Simulation summary

With vdW-DF2, we obtain for TiMoCu [P4/nmm] a volume per atom of 15.7 Å^3/atom. Calculations on Na4Cl3Br [Pm-3m] with DFT (PBEsol) yield a volume per atom of 23.1 Å^3/atom. Calculations on Lu4S [R-3m] with r²SCAN+SOC yield a volume per atom of 26.0 Å^3/atom. With OFR2, we obtain for delta-AuSn [P63/mmc] a volume per atom of 22.5 Å^3/atom. When it is measured, the volume is 22.35 Å³/atom (diffraction).